{"compound": "wurtzite InSb", "space_group": "P63mc", "method": "LDA", "remark": "without LO-TO splitting", "highest zone-center phonon frequency [cm-1]": 182, "experimental value": "InSb (zincblende, F-43m): highest zone-centre phonon 179.6 cm⁻¹ (300 K, polarized micro-Raman)"}
{"compound": "ordered Hf0.75Zr0.25S1.5Se0.5", "space_group": "#6", "method": "LDA", "volume [Å³/atom]": 21.1}
{"compound": "CrTi2Hf2C5", "space_group": "#166", "method": "GGA-PBEsol", "volume [Å³/atom]": 10.4}
{"compound": "CdZn2Mg3S3Se3", "space_group": "#157", "system": "+2.4% strain along [0001], no Poisson relaxation", "method": "GGA-PBEsol", "static dielectric constant": 8.7}
{"compound": "LuAP", "space_group": "#8", "method": "MACE-MPA-0+D3(BJ) (machine-learned potential)", "formation energy [eV/atom]": -3.43}
{"compound": "Pd3Sb", "space_group": "I-4", "method": "GGA-PBEsol", "density of states within about 0.4 eV of the Fermi level [states/eV per atom]": 0.384}
{"compound": "BiCd2Ba2AsF2", "space_group": "#99", "method": "r²SCAN", "calculated band gap [eV]": 0.79}
{"compound": "ordered Hg0.25Zn0.75S0.5Se0.5", "space_group": "#156", "method": "MACE-MPA-0 (machine-learned potential)", "bulk modulus [GPa]": 57}
{"compound": "lanthanum scandate", "space_group": "#194", "system": "+2% uniaxial deformation along [0001]", "method": "GGA-PBEsol", "remark": "without LO-TO splitting", "highest zone-center phonon frequency [cm-1]": 663}
{"compound": "ordered Hf0.6Zr0.4C", "space_group": "#166", "method": "SCAN", "density of states within about 0.2 eV of the Fermi level [states/eV per atom]": 0.128}
{"compound": "ZrSnS3Se", "space_group": "P3m1", "system": "+0.75% biaxial strain in the (0001) plane", "method": "LDA", "calculated smallest direct gap [eV]": 1.122}
{"compound": "Mn3Ag2Cu5", "space_group": "P4/mmm", "system": "-0.8% biaxial strain in the (001) plane", "method": "MACE-MPA-0 (machine-learned potential)", "energy relative to the unstrained cell [meV/atom]": 0.126, "mean in-plane stress, positive in tension [GPa]": -0.207}
{"compound": "Y6ScInN8", "space_group": "C2/m", "method": "GGA-PBE", "remark": "doubtful: it includes the strain energy of another functional's geometry", "formation energy [eV/atom]": -1.68}
{"compound": "rutile manganese(II) fluoride", "method": "mBJ", "remark": "not the ground state", "calculated band gap [eV]": 4.18, "experimental value": "band gap 9.0 eV (rutile)"}
{"compound": "ordered Mg0.2Zn0.8S", "space_group": "#160", "system": "(0001) in-plane biaxial strain of +3%, no out-of-plane cell relaxation", "method": "GGA-PBE", "hole mass (harmonic mean over directions) [m_e]": 0.475}
{"compound": "molybdenum diboride", "space_group": "#194", "method": "GGA-PBEsol", "remark": "without LO-TO splitting", "highest zone-center phonon frequency [cm-1]": 928}
{"compound": "low quartz (silica)", "system": "+2.4% biaxial strain parallel to (0001)", "method": "r2SCAN+D4", "mean electron effective mass [m_e]": 0.50, "experimental value": "SiO2 (amorphous): electron mass 0.5 m_e (film, tunnelling effective mass, thermally grown thin oxide, Fowler-Nordheim tunnelling)"}
{"compound": "C15 Ir2Y", "space_group": "#227", "system": "-0.5% biaxial strain parallel to (001)", "method": "MACE-MPA-0 (machine-learned potential)", "lowest optical phonon at the zone centre (negative if imaginary) [cm⁻¹]": 76.91}
{"compound": "beta-tin nitride", "method": "HSE03", "calculated smallest direct gap [eV]": 1.189, "experimental value": "Sn3N4 (γ, spinel, Fd-3m): band gap 1.6 eV (direct, approximate)"}
{"compound": "ordered GeZr0.5Hf0.5O3", "space_group": "#25", "method": "LAK", "calculated band gap [eV]": 1.84}
{"compound": "CuLi2TeS3I", "space_group": "#8", "system": "-1% biaxial strain parallel to (010)", "method": "GGA-PBE", "calculated band gap [eV]": 1.12}
{"compound": "CdHgSe2", "space_group": "P-4m2", "system": "at 2 GPa", "method": "GGA-PBEsol", "calculated band gap [eV]": 0.00}
{"compound": "Hf2ZrTiO8", "space_group": "C222", "method": "GGA-PBEsol", "remark": "doubtful", "hole mass (harmonic mean over directions) [m_e]": 2.275}
{"compound": "niobium dioxide", "space_group": "#88", "system": "-1.6% uniaxial deformation along [001]", "method": "PET-OMat-S (machine-learned potential)", "volume [Å³/atom]": 12.2}